PBEsol gives NiAgB2Br8 (P-3m1, trigonal) a ΔEf of -0.33 eV/atom.
r2SCAN+D3(BJ) gives montroydite (HgO) (Pnma) (-1.6% uniaxial strain along [010]) an a-axis length of 6.706 Å, a lattice parameter b of 5.404 Å, a c-axis length of 3.549 Å, a mass density of 11.19 g/cm3, an avg. NN distance rNN of 2.059 Å and a minimum first-shell coordination distance d_min of O of 2.059 Å. In the lab, HgO (Pnma) shows a = 6.612, b = 5.52, c = 3.521 Å (on the paper's own axes). In the lab, unstrained HgO (montroydite, Pnma) shows a density of 11.23 g/cm³ (298 K).
HSE06 predicts that D022 VPd3 has a magnetization M of 0.29 μ_B/atom.
BEEF-vdW gives Cu2HgGeSe3Te (Ama2, orthorhombic) (remark: doubtful: it includes the strain energy of another functional's geometry) an energy difference ΔE with respect to the Cm ordered configuration of 5.462 meV/atom.
vdW-DF3-opt2 gives Ba2CaSeO6 (Fm-3m, cubic) a V/N of 13.9 Å³ per atom.
r2SCAN predicts that anti-ThCr2Si2-type Gd2BiO2 (+4.5% shear strain between [001] and [100]) has a calculated energy gap of 0.00 eV.
r2SCAN gives BaNbS3 (Pm-3m, cubic) (+1% biaxial strain in the (001) plane) a V/N of 23.5 Å³ per atom.
LDA predicts that Li2MgBr4 (Cmmm, orthorhombic) (-0.8% uniaxial strain along [010]) has a V/N of 21.4 Å³ per atom.
PBEsol gives Hf3Sn (Cmcm, orthorhombic) a mean density of states in a window of roughly ±0.2 eV centred on EF of 0.737 states/eV per atom.
r2SCAN gives MgAg6Al (P4/mmm, tetragonal) a ΔEf of -0.08 eV/atom.
r2SCAN gives Rb2LaReN4 (I-4, tetragonal) (at 1 GPa) a V/N of 20.9 Å³ per atom.
PET-OMat-S (machine-learned potential) predicts that Cu3Ni2 (P-3m1, trigonal) has a ΔEf of 0.27 eV/atom.
rev-vdW-DF2 predicts that Pd2GeSe6 (C2/m, monoclinic) has a V/N of 20.5 Å³ per atom.
r2SCAN predicts that MnPtNiAl (F-43m) (at 4 GPa) has a magnetization M of 1.13 μ_B/atom.
HSE06 predicts that Ti4AlN3 MAX phase (+3.6% shear strain between [1-100] and [11-20]) has a calculated energy gap of 0.00 eV. In the lab, unstrained Ti4AlN3 (P63/mmc) shows a band gap of 0 eV (a metal, no gap).
PET-MAD-S 1.6 (machine-learned potential) predicts that CuCdGe2As4 (I-4, tetragonal) (-1.2% biaxial strain in the (001) plane) has a V/N of 23.0 Å³ per atom.
rigid-ion Morse (force field) gives TiGeO4 (P21/c) a V/N of 9.9 Å³ per atom.
rVV10 gives Ta2PdS6 (C2/m, monoclinic) (+0.75% biaxial strain in the (001) plane) a mean density of states in a window of roughly ±0.2 eV centred on EF of 0.115 states/eV per atom, an elastic strain energy of 0.760 meV/atom and a half-trace of the in-plane stress tensor (compression negative) of 0.851 GPa.
HSE06+D3(BJ) gives C10H16O5 (P1, triclinic) (at 1 GPa) a calculated energy gap of 7.22 eV.
PET-OMat-S (machine-learned potential) predicts that Pb4SnSe3Te2 (R3m, rhombohedral) (+1.5% biaxial strain in the (11-20) plane) has a V/N of 32.3 Å³ per atom.
PBEsol gives Ta2Se3 (P2_1/m, monoclinic) (-1.5% biaxial strain in the (100) plane) a V/N of 19.0 Å³ per atom.
r2SCAN predicts that Co3N2 (I4/mmm, tetragonal) has a calculated energy gap of 0.00 eV.
PBEsol predicts that IrPt4Ni3 (I4/mmm, tetragonal) has a lowest q = 0 optical phonon frequency ν_opt (minus sign if imaginary) of 85.14 cm^-1.
r2SCAN predicts that D022 VPt3 (I4/mmm, tetragonal) has a ΔEf of -0.52 eV/atom. Experiment gives it a formation enthalpy of -110 kJ/mol (direct synthesis calorimetry at 1473 K).
r2SCAN+rVV10 predicts that TiPt6Ge6 (P6/mmm, hexagonal) (remark: doubtful: the average over energy may be far from the value at the Fermi level itself, and can even change the other way) has a mean density of states in a window of roughly ±0.4 eV centred on EF of 0.575 states/eV per atom.
N12 predicts that Rh5Cu4 (I4/mmm, tetragonal) (on the lattice of Rh5Pt4) has a magnetization M of 0.34 μ_B/atom.
PBEsol+D3 gives TePCl (P3m1) (on the lattice of TeAsCl) a bulk modulus B0 of 28 GPa.
PBEsol predicts that IrRh4 (I4/m, tetragonal) has a ΔEf of -0.01 eV/atom.
PBEsol predicts that In3NP2 (P3m1, trigonal) has a Hill shear modulus of 31.03 GPa, a Hill-averaged Young's modulus of 82.10 GPa, an elastic constant C11 of 120.1 GPa, an elastic constant C12 of 53.79 GPa, an elastic constant C13 of 49.75 GPa and an elastic constant C33 of 150.4 GPa.
HSE06+D3 gives elemental chlorine (Pbca, orthorhombic) (at 6 GPa) a V/N of 21.5 Å³ per atom. As measured, Cl (Cmce) at ambient pressure has a volume of 27.53 Å³/atom (22 K, diffraction).
r2SCAN gives MnCo4Te6 (R-3, rhombohedral) (-3% biaxial strain in the (0001) plane, other dimensions held) (remark: not the ground state) a mean density of states in a window of roughly ±0.4 eV centred on EF of 0.365 states/eV per atom, a spin polarisation of the electronic states near the Fermi level of 53.90 % and a maximum site-projected spin moment of 3.996 μB.
rVV10 gives C10H12O8 (P-1) (at 6 GPa) a lowest q = 0 optical phonon frequency ν_opt (minus sign if imaginary) of 83.04 cm^-1.